Compound	Space group	System	experiment	Theory	Mean atomic volume [A^3/atom]
zinc-blende cadmium telluride	F-43m, cubic	biaxial ε∥ = +1%, (111) plane	unstrained CdTe (F-43m): volume 34.01 Å³/atom (diffraction)	CHGNet 0.3.0+D3(BJ) (machine-learned potential)	34.6
Zn6PbS6Se	R3m	-	-	Hartree-Fock	24.2
VPtAl2	P4/mmm, tetragonal	-	-	HSE	14.1
copper	Fm-3m, cubic	-	volume 11.81 Å³/atom (diffraction)	r²SCAN	11.4
ordered Ga0.75Al0.25As	R3m, rhombohedral	-	-	GFN1-xTB (tight binding)	23.4
Pd5Al7	I4mm, tetragonal	-	-	SG4	16.4
SrCoS2O8	C2/m, monoclinic	-	-	r²SCAN	13.0
iron disilicide	P42/mnm, tetragonal	-	FeSi2 (P4/mmm): volume 12.47 Å³/atom (diffraction)	PBE0	14.2
Cu7Al	Fm-3m, cubic	-	-	r²SCAN	11.8
Mo3Rh2Ni	P-6m2	-	-	HSE	13.9
TaNbMoPd	F-43m, cubic	-	-	mBEEF	16.2
TiCo2Ge	I4/mmm	-	-	PET-OMat-S (machine-learned potential)	12.4